Al2B2N3Sb [Amm2] was studied in DFT-PBEsol, where its density equals 3.493 g/cm3, its average nearest-neighbor distance ⟨d_NN⟩ equals 1.662 Å, its cell parameter a equals 2.908 Å, its lattice constant b equals 7.669 Å, its unit cell dimension c equals 10.21 Å and its mean distance d_avg of the 2 nearest atoms from the Sb site equals 2.487 Å.

orthorhombic perovskite barium metatitanate was studied in GW (G0W0@PBEsol), where its calculated lowest direct band-gap energy E_dir equals 4.112 eV. Experimentally, BaTiO3 (tetragonal, P4mm) has a smallest direct gap of 3.13 eV (single crystal, 298 K, from k^2 extrapolation, optical absorption edge).

Mn16Cr6Ge6Si [Fm-3m] was studied in DFT-PBE, where its cell volume per atom equals 13.4 Å³/atom.

MoOs2Al [Fm-3m] was studied in MACE-MPA-0 (machine-learned potential), where its cell volume per atom equals 14.2 Å³/atom.

Within SevenNet-0 (machine-learned potential), RuPdNi2Si4 [Pm] is found to have a bulk modulus B_0 of 160 GPa.

H2O [Cmc21] was studied in PBE+D3(BJ), where its density equals 1.035 g/cm3, its average nearest-neighbor distance ⟨d_NN⟩ equals 1.017 Å, its cell parameter a equals 4.335 Å, its lattice constant b equals 7.534 Å, its unit cell dimension c equals 7.080 Å and its min. NN distance for H equals 1.017 Å. In the lab, it shows a density of 0.92 g/cm³ (ice XI (orthorhombic)) and a = 4.502, b = 7.798, c = 7.328 Å (diffraction, on the paper's own axes).

ordered W0.75Mo0.25O3 [Amm2] (uniaxial [010] strain of +1.2%) was studied in DFT (r2SCAN), where its calculated VBM–CBM gap equals 0.66 eV.

ordered InP0.25As0.5Sb0.25 [Cm] was studied in PET-MAD-S 1.6+D3(BJ) (machine-learned potential) (remark: without LO-TO splitting), where its highest-frequency Γ mode without LO–TO splitting equals 306 cm^-1.

Within DFT-PBEsol, zincblende cadmium(II) telluride (remark: doubtful) is found to have a cell volume per atom of 33.9 Å³/atom. Experimentally, it has a volume of 34.01 Å³/atom (diffraction).

ordered W0.5Mo0.5STe [P-6m2] was studied in PBE+D3(BJ) (remark: doubtful: the gap is so narrow that the bands may be crossed or inverted), where its calculated lowest direct band-gap energy E_dir equals 0.348 eV.

Within MACE-MPA-0 (machine-learned potential), TaBiBa2S6 [Fm-3m] is found to have a ΔH_f of -1.19 eV atom⁻¹.

MgCaGe [F-43m] (-2% (111) biaxial strain) was studied in PBE+D3, where its cell volume per atom equals 24.9 Å³/atom.

AgTlI2 [P4/mmm] was studied in hybrid DFT (HSE06), where its calculated VBM–CBM gap equals 1.15 eV.

Within DFT-PBE, ordered Sn0.125Si0.375Ge0.5 [P-4m2] (uniaxial [001] strain of -1.6%) (remark: doubtful: the gap is so narrow that the bands may be inverted) is found to have a harmonic mean of the directional hole effective masses of 0.083 mₑ.

RuZrN2 [P4/mmm] was studied in DFT (r2SCAN), where its cell volume per atom equals 11.0 Å³/atom.

HfTa3C2 [P6_3/mmc] was studied in MACE-MPA-0 (machine-learned potential), where its Voigt–Reuss–Hill shear modulus equals 58.27 GPa, its isotropic Young's modulus in the Voigt–Reuss–Hill (VRH) scheme equals 162.2 GPa, its elastic stiffness coefficient c11 equals 365.0 GPa, its elastic stiffness coefficient c12 equals 235.7 GPa, its elastic stiffness coefficient c13 equals 163.2 GPa and its elastic stiffness coefficient c33 equals 399.3 GPa.

BAlN2 [P-4m2] was studied in RPBE, where its calculated lowest direct band-gap energy E_dir equals 3.088 eV.

Mg2Sb [Fm-3m] was studied in DFT (LDA), where its average DOS within approximately ±0.2 eV of the Fermi level equals 0.645 states/eV per atom and its mean Fermi speed equals 6.995 10⁵ m/s.

Within DFT-PBE, Cs2MnS2 [Ibam] (-2% uniaxial strain along [001]) is found to have a cell volume per atom of 33.7 Å³/atom. When unstrained Cs2MnS2 (Ibam) is measured, the volume is 33.54 Å³/atom (diffraction).

Within HSE06@PBE, Al3In2NP4 [Cm] (+1% (010) biaxial strain) is found to have a calculated VBM–CBM gap of 1.21 eV.

Ga2CuAgSe4 [I-4] (-2% (001) biaxial strain) was studied in DFT-PBEsol, where its E(ε) − E(0) equals 4.103 meV/atom and its average in-plane normal stress (+ tensile, − compressive) equals -1.436 GPa.

HgNaP [P6_3mc] (using the NaSnP cell parameters) was studied in DFT-PBEsol, where its average nearest-neighbor distance ⟨d_NN⟩ equals 2.642 Å and its mean distance d_avg of the 3 nearest atoms from the Hg site equals 2.439 Å.

ordered Ta0.25Nb0.75P [C2] (uniaxial [100] strain of +1.5%) was studied in hybrid DFT (HSE06), where its calculated VBM–CBM gap equals 0.00 eV.

GeSiSb2O [Cc] (uniaxial strain ∥ [001]: +2%, transverse dimensions constant) was studied in DFT-PBEsol, where its E(ε) − E(0) equals 1.251 meV/atom and its σ (uniaxial, tension positive) equals 0.915 GPa.